## 2H-WSSe, free-standing 2D crystal, layer number N = 1
PBE+D3(BJ) results
formation enthalpy: -0.65 eV/atom

## orthorhombic ZnHg₂STe₂(010) slab (Imm2, #44), slab thickness = 4.4 Å
PBE+D3 results
remark: doubtful: it includes the strain energy of another functional's geometry
surface energy σ: 0.30 J/m²

## C40 chromium disilicide (P6₂22, #180), neutral Si on the Cr site, supercell size: 27 atoms
PBEsol results
calculated highest occupied to lowest unoccupied eigenvalue gap: 0.000 eV

## trigonal Al₆P₅As (P3m1, #156)
vdW-DF-C09 results
calculated largest Eg near the Fermi energy: 1.186 eV
calculated highest occupied to lowest unoccupied eigenvalue gap: 1.186 eV

## triclinic Al₅Mo (P1̄, #2), Zn at the Al position (next to 9 Al and 3 Mo), 1/30 substitution
r2SCAN+D3(BJ)-ATM results
near-Fermi-level density of states (DOS, window half-width ≈ 0.4 eV): 0.200 states/eV per atom

## Co3Cu (P-6m2)
vdW-DF-cx results
near-Fermi-level density of states (DOS, window half-width ≈ 0.4 eV): 0.999 states/eV per atom
spin polarisation near the Fermi level: -47.62 %
highest spin magnetic moment among all atomic sites: 1.501 μ_B

## monoclinic zirconium titanate (C2/m, #12)
PBEsol results
lattice parameter a: 10.86 Å
b-axis lattice constant: 3.879 Å
length of lattice vector c: 7.757 Å
density: 4.426 g/cc
average nearest-neighbor distance: 1.959 Å
interaxial angle β in the conventional cell: 111.1 degrees
measured: ZrTiO4 (orthorhombic, Pbcn): density = 5.15 g/cm³ (theoretical density from unit cell)

## monoclinic NbTaO₅ (P2/m, #10)
MS2 results
calculated largest Eg near the Fermi energy: 2.997 eV
calculated highest occupied to lowest unoccupied eigenvalue gap: 2.997 eV

## rhombohedral ZnMgSi₂O₆ (R3, #146), Ga at the Zn position, 1/4 substitution
PBEsol results
substitutional energy: 1.85 eV

## 9R-zinc monosulfide (R3m, #160)
LDA results
lattice parameter a: 3.741 Å
length of lattice vector c: 27.60 Å
density: 4.354 g/cc
average nearest-neighbor distance: 2.293 Å
min. internuclear distance: 2.292 Å
measured: a = 3.82, c = 28.08 Å (9R), density = 4.13 g/cm³ (matraite (3R), calculated from cell for pure ZnS, X-ray)

## ZnY₂S₄ thiospinel
r2SCAN results
lattice parameter a: 10.97 Å

## rhombohedral InScN₂ (R3̄m, #166), neutral Sc on the In site, 32-atom simulation cell, with respect to the elemental phases
PET-OMAD-S+D3(BJ) (machine-learned potential) results
defect formation enthalpy ΔHf: -4.37 eV

## hexagonal TiSiC₂(101̄0) slab (P6₃mc, #186), slab thickness = 8.3 Å
PBE results
surface energy σ: 1.75 J/m²

## trigonal ZnHgSSe(112̄0) slab (P3m1, #156), slab thickness = 6.1 Å
optB88-vdW results
ionization energy: 6.07 eV

## orthorhombic Ir₃Li(100) slab (Imm2, #44), slab thickness = 8.0 Å
PBEsol results
calculated band gap: 0.00 eV

## tetragonal hafnium(IV) silicate(110) slab (I4₁/amd, #141), slab thickness = 9.4 Å
PBE0@PBE results
ionization energy: 9.55 eV

## monoclinic Ge₂Si₃O₁₀ (C2, #5), neutral Ge on the Si site (site 1 of 2), 30-atom simulation cell, with respect to the elemental phases
PBE results
defect formation enthalpy ΔHf: 3.52 eV

## tetragonal germanium disulphide (P4₂/nmc, #137)
LDA results
mean atomic volume: 20.5 Å³/atom
measured: GeS2 (I-42d): volume = 22.88 Å³/atom (diffraction)

## monoclinic Al₂Ga₂P₃As(010) slab (Cm, #8), slab thickness = 5.9 Å
r2SCAN+rVV10 results
remark: doubtful: it includes the strain energy of another functional's geometry
surface energy σ: 1.10 J/m²

## rhombohedral AlInPAs (R3m, #160)
PBEsol results
lattice parameter a: 4.088 Å
length of lattice vector c: 19.95 Å

## Sb₄Se₃S₃, free-standing 2D crystal
PET-OMAD-S (machine-learned potential) results
formation enthalpy: -0.22 eV/atom

## trigonal WTaC (P3m1, #156), B at the C position, 1/9 substitution
r2SCAN results
substitutional energy: -0.06 eV

## orthorhombic NbTa(010) slab (Cmme, #67), slab thickness = 7.0 Å
AM05 results
surface energy σ: 2.62 J/m²

## Os (P63/mmc), Ir substituting for Os, 1 in 36
r2SCAN results
substitutional energy: -0.06 eV